Simulation summary

We ran SevenNet-l3i5 (machine-learned potential) on trigonal BrClCu₂ (P3m1, #156) and found that its average volume per atom is 21.4 Å³ per atom.
We ran PBEsol on Cu3Au-type HfRh₃ and found that its average volume per atom is 14.7 Å³ per atom. As measured, HfRh3 (Pm-3m) has a volume of 14.96 Å³/atom (diffraction).
When rock-salt RbBr (Fm-3m) is calculated with PBE+D3, the average volume per atom is 43.1 Å³ per atom. Measurements on it find a volume of 40.65 Å³/atom (diffraction).
When trigonal CoNi₂Si₆ (P3̄m1, #164) ((0001) biaxial strain, ε = +0.5%) is calculated with GFN1-xTB (tight binding), the average volume per atom is 14.5 Å³ per atom.
We ran SevenNet-0 (machine-learned potential) on monoclinic Al₂Bi₅LaO₁₂ (Cm, #8) and found that its average volume per atom is 15.4 Å³ per atom.
When tetragonal Ba₂O₆RuZr (P4/mmm, #123) is calculated with MACE-MPA-0 (machine-learned potential), the average volume per atom is 14.5 Å³ per atom.
We ran PBEsol on monoclinic Ge₄NiPdPt₂ (Pm, #6) and found that its average volume per atom is 15.4 Å³ per atom.
When hexagonal CGe₃ (P6₃mc, #186) ((0001) biaxial strain, ε = +1.5%) is calculated with PBE, the average volume per atom is 18.3 Å³ per atom.
We ran SevenNet-l3i5 (machine-learned potential) on hexagonal Al₃Sb₃Zr₁₀ (P6̄2m, #189) ((0001) biaxial strain, ε = +1.2%) and found that its average volume per atom is 22.1 Å³ per atom.
When monoclinic MoS₆Se₂W₃ (Cm, #8) (-1.6% strain applied along the [001] axis) is calculated with PET-OMAD-S+D3(BJ) (machine-learned potential), the average volume per atom is 16.9 Å³ per atom.
When cubic BaCeNaO₆Sb (F4̄3m, #216) (-0.5% strain applied along the [111] axis) is calculated with PBEsol, the average volume per atom is 14.8 Å³ per atom.
When rhombohedral As₇Ga₆In (R3m, #160) (at p = 8 GPa) is calculated with GFN1-xTB (tight binding), the average volume per atom is 21.8 Å³ per atom.
We ran vdW-DF2 on tetragonal CdO₂Sn (P4mm, #99) and found that its average volume per atom is 20.0 Å³ per atom.
When trigonal CGeSnTi (P3m1, #156) is calculated with PBEsol, the average volume per atom is 18.2 Å³ per atom.
We ran PBEsol on hexagonal CrGaP (P6̄2m, #189) and found that its average volume per atom is 12.8 Å³ per atom.
When trigonal CN₅V₅Zr (P3m1, #156) is calculated with PBEsol, the average volume per atom is 9.0 Å³ per atom.
We ran PET-MAD-S 1.6 (machine-learned potential) on Co4GeSi3 (R3) (at 7.5 GPa) and found that its average volume per atom is 10.5 Å³ per atom.
We ran PBE on rhombohedral NaNbSe₃ (R3c, #161) and found that its average volume per atom is 25.4 Å³ per atom.
We ran PET-MAD-S 1.6 (machine-learned potential) on monoclinic HfTiO₄ (hafnium titanate) (C2/m, #12) and found that its average volume per atom is 12.8 Å³ per atom.
We ran PBEsol on Ba3Ag2 (R-3) (+1% uniaxial strain along [11-20]) and found that its average volume per atom is 39.1 Å³ per atom.
We ran PET-OMat-S (machine-learned potential) on Nb2InC MAX phase (P63/mmc) and found that its average volume per atom is 16.1 Å³ per atom.
We ran PBE+D3(BJ) on orthorhombic AlAuSeTe (Pmm2, #25) and found that its average volume per atom is 23.7 Å³ per atom.
When trigonal AlGa₂P₃ (P3m1, #156) is calculated with r2SCAN, the average volume per atom is 20.6 Å³ per atom.
When monoclinic SiO₂ (silicon dioxide) (C2/c, #15) ((001) biaxial strain, ε = -1.5%) is calculated with PBE+D3, the average volume per atom is 13.8 Å³ per atom. In the lab, unstrained SiO2 (C2/c) shows a volume of 17.22 Å³/atom (diffraction).